Computed values

We ran RPBE on rhombohedral Ta₆NbC₇ (tantalum niobium carbide) (R3̄m) (under an applied pressure of 3 GPa) and found that its DOS within ~0.4 eV of EF is 0.306 states/eV per atom.
When SiO2 (P6222) is calculated with PBE+D3(BJ) (remark: doubtful: it includes the strain energy of another functional's geometry), the energy difference ΔE with respect to the P6322 phase is -12.17 meV atom⁻¹.
We ran SevenNet-0 (machine-learned potential) on rhombohedral SrAl₂HfO₆ (strontium aluminum hafnium oxide) (R32) (under an applied pressure of 3 GPa) and found that its V/N is 10.2 Å3/atom.
We ran DFT (LDA) on monoclinic TiIr₃O₈ (titanium iridium oxide) (P2/m) and found that its V/N is 10.4 Å3/atom.
We ran revPBE on trigonal GaAl₃N₄ (gallium aluminum nitride) (P3m1) and found that its V/N is 11.1 Å3/atom.
When Zr3CN (R-3) is calculated with PET-MAD-S 1.6 (machine-learned potential), the ΔHf is -1.26 eV atom⁻¹.
When 1T-stannic selenide (P3̄m1) (+0.75% strain applied along the [112̄0] axis) is calculated with revPBE+D3(BJ), the strain-induced change in total energy is 0.393 meV atom⁻¹ and the uniaxial stress (tension positive) is 0.672 GPa.
When tetragonal Mn₂HF (P4̄m2) is calculated with MACE-MPA-0 (machine-learned potential) (remark: doubtful: it relaxed to a cell whose proportions differ from the given one's by over 8%), the lowest zone-center optical phonon frequency (negative if imaginary) is 23.02 1/cm.
When a sheet of SnGeS4 is calculated with HSE06@PBE, the computed band-gap energy is 1.74 eV.
We ran DFT (PBE) on trigonal YScIn₂O₆ (yttrium scandium indium oxide) (P3̄m1) (remark: doubtful) and found that its hole eff. mass (directional harmonic avg.) is 1.811 m_0.
We ran r²SCAN+rVV10 on hexagonal iron monoselenide (P6₃/mmc) and found that its net magnetic moment μ is 1.34 Bohr magnetons per atom.
We ran DFT (PBEsol) on tetragonal ScSr₂NbO₆ (scandium strontium niobium oxide) (P4/mmm) (remark: without LO-TO splitting) and found that its ω_max(Γ) is 784 1/cm.
When orthorhombic ZnGeN2 (Pna21) is calculated with PBE+D3, the V/N is 11.7 Å3/atom. Experiment gives it a volume of 11.40 Å³/atom (diffraction).
We ran DFT (LDA) on Ge3Si3N8 (C2) (+4.5% shear strain between [010] and [001]) (remark: doubtful) and found that its hole eff. mass (directional harmonic avg.) is 1.243 m_0.
When fluorite-type cobalt disilicide (Fm3̄m) (biaxial ε∥ = +0.8%, (001) plane) is calculated with rev-vdW-DF2, the lowest zone-center optical phonon frequency (negative if imaginary) is 318.3 1/cm.
We ran DFT (PBEsol) on cubic Sr₂HfPbO₆ (strontium hafnium lead oxide) (Fm3̄m) and found that its bulk elastic modulus is 150 GPa.